At the r2SCAN level, LaPdCd2 (Cmcm, No. 63) shows a minimum anti-site pair energy of 1.00 eV.
When Lu2SiO5 (C2/c) is measured, the optical gap is 6.6 eV (8 K). At the HSE06 level, X1-Lu2SiO5 shows a calculated bandgap of 6.42 eV.
At the r2SCAN level, Cu4Ge (I4/m, No. 87) shows a shear modulus G of 48 GPa and an elastic modulus of 130 GPa.
According to r2SCAN+U, Cu7NiCr8O32 (P-1, No. 2) has a shear modulus G of 42 GPa and an elastic modulus of 107 GPa.
At the r2SCAN level, the Nd3MgIn2 (11-20) surface (P-3m1, No. 164) shows a surface energy σ of 0.93 J m-2.
At the r2SCAN level, the Y2AlH2 (190) surface (Cmcm, No. 63) shows a WF of 3.22 eV.
When HgAl2S4 (Fd-3m) is measured, the density is 4.68 g/cm³ (spinel, metastable high-pressure phase, X-ray density). At the r2SCAN level, spinel HgAl2S4 shows a crystal density of 4.64 g/cm^3, a decomposition energy ΔEd (compound minus competing phases) of 20 meV/atom and a cohesive energy of 3.74 eV/atom.
According to r2SCAN, Zr5Pb3B (P63/mcm) has a magnetization M of 0.00 μB per atom.
According to HSE06, KPrMo2O8 (C2/c, No. 15) (remark: 4f moments left out) has a magnetization M of 0.00 μB per atom.
At the r2SCAN level, LaRh3 (Pm-3m, No. 221) shows a shear modulus G of 63 GPa and an elastic modulus of 165 GPa.
According to r2SCAN+rVV10, ordered Hg0.25Cd0.75S (P-43m, No. 215) has a formation enthalpy of -0.64 eV/atom.
At the r2SCAN level, Rb2PdSe2 (Immm, No. 71) shows a differential Raman cross-section per unit volume of the most intense peak above 50 cm⁻¹ of 567.9 10⁻⁹ per cm and steradian, a total Raman dS/dΩ (non-LO modes with ω > 50 cm⁻¹) of 1429.5 10⁻⁹ per cm and steradian, a fraction of the total integrated Raman intensity in the strongest peak of 40 % and a highest Γ-point phonon frequency without LO–TO splitting of 229 1/cm.
According to PBEsol, the CoGe2 (201) surface (Cmce, No. 64) (no spin) has a surface energy σ of 1.35 J m-2.
According to r2SCAN+rVV10, Ba6Bi13Se26 (Pm, No. 6) has a mean atomic volume of 30.2 Å3/atom.
According to r2SCAN, ErPdP (Pnma, No. 62) has a crystal density of 9.67 g/cm^3, a decomposition energy ΔEd (compound minus competing phases) of -16 meV/atom and a D(EF) of 0.02 per eV per atom.
According to HSE06, BiSbTe3 (R3m, No. 160) has a calculated bandgap of 0.48 eV.